PtMoSe4 (C2/m, no. 12) by SCAN (remark: doubtful: it includes the strain energy of another functional's geometry) → energy of formation -0.32 eV/atom
W3Ru4Ti (I4/mmm, no. 139) by PET-OMat-S (machine-learned potential) → energy of formation -0.03 eV/atom
Ag2C3S3 (P-1, no. 2) by WC (remark: doubtful: it includes the strain energy of another functional's geometry) → energy of formation 0.13 eV/atom
NbW3Se5Te3 (P3m1, no. 156) by LDA (remark: doubtful: it includes the strain energy of another functional's geometry) → energy of formation -0.43 eV/atom
Hf6SnBi2 (P-62c, no. 190) by r2SCAN+SOC (remark: doubtful: it includes the strain energy of another functional's geometry) → energy of formation -0.15 eV/atom
Ba2IrAu (R3m, no. 160) by HSE06 (remark: doubtful: it includes the strain energy of another functional's geometry) → energy of formation -0.30 eV/atom
Ti3VCrN5 (R3m, no. 160) by optB86b-vdW (remark: doubtful: it includes the strain energy of another functional's geometry) → energy of formation -1.52 eV/atom
1T-platinum(IV) sulfide (P-3m1, no. 164) by SevenNet-l3i5 (machine-learned potential) (remark: doubtful: it includes the strain energy of another functional's geometry) → energy of formation -0.34 eV/atom; vs lab value: formation enthalpy -26.64 kcal/mol (298 K)
In7Te (Fm-3m) by r2SCAN → energy of formation -0.02 eV/atom
VRhAu (I4mm, no. 107) by RPA@r2SCAN → energy of formation -0.20 eV/atom
Ti3Mg (Pm-3m) by r2SCAN+rVV10 → energy of formation 0.17 eV/atom
YMnFeSi2 (C2, no. 5) by PBEsol → energy of formation -0.70 eV/atom
Cs2NaVClF5 (I4mm) by HSE06 → energy of formation -2.92 eV/atom
IrPtCo3Al5 (P4mm, no. 99) by BEEF-vdW → energy of formation -0.72 eV/atom
VNi2Si3 (Ibam, no. 72) by rSCAN (remark: doubtful: it includes the strain energy of another functional's geometry) → energy of formation -0.25 eV/atom
Mn5Si2Al (I4/mmm, no. 139) by PBEsol → energy of formation -0.33 eV/atom
BaV4O9 (Pmmn, no. 59) by PBEsol → energy of formation -2.61 eV/atom
Si2H2Cl4 (P2_1/c, no. 14) by LDA → energy of formation -0.93 eV/atom
Al2B2P3Sb (P3m1, no. 156) by OFR2 → energy of formation -0.08 eV/atom
Ru3Co3Ni2 (Immm, no. 71) by AM05 (remark: doubtful: it includes the strain energy of another functional's geometry) → energy of formation 0.14 eV/atom
Mo6Co7 (R-3m) by r2SCAN+rVV10 → energy of formation 0.06 eV/atom
PtAuS2 (P2/m, no. 10) by LDA → energy of formation -0.26 eV/atom
NpBr4 (neptunium(IV) bromide) (I4_1/amd, no. 141) by SevenNet-0 (machine-learned potential) → energy of formation -1.36 eV/atom; vs lab value: NpBr4 (C2/m): formation enthalpy -771.2 kJ/mol (single crystal, 298 K)
MoZrSe3Te (Pm, no. 6) by rev-vdW-DF2 → energy of formation -0.73 eV/atom
Mg3MoO6 (R3, no. 146) by optB88-vdW → energy of formation -2.76 eV/atom
LiH3N3C3O3Cl (R3m, no. 160) by MACE-MPA-0 (machine-learned potential) → energy of formation -1.00 eV/atom
Mn8FeCoZn2 (I4/mmm, no. 139) by PBEsol (remark: not the ground state; doubtful) → energy of formation 0.05 eV/atom
Pd5Al (Pmmn, no. 59) by OFR2 → energy of formation -0.43 eV/atom
HfTa2C (Cmcm) by LAK (remark: doubtful: it includes the strain energy of another functional's geometry) → energy of formation -0.35 eV/atom
TiNbMo5 (Fmm2, no. 42) by MACE-MPA-0 (machine-learned potential) → energy of formation -0.03 eV/atom
IrGe (P2_13, no. 198) by MS1 → energy of formation -0.18 eV/atom; vs lab value: IrGe (Pnma): formation enthalpy -66.2 kJ/mol (by direct synthesis calorimetry)
Ti2VS2Se4 (P3m1, no. 156) by LDA (remark: doubtful: it includes the strain energy of another functional's geometry) → energy of formation -0.97 eV/atom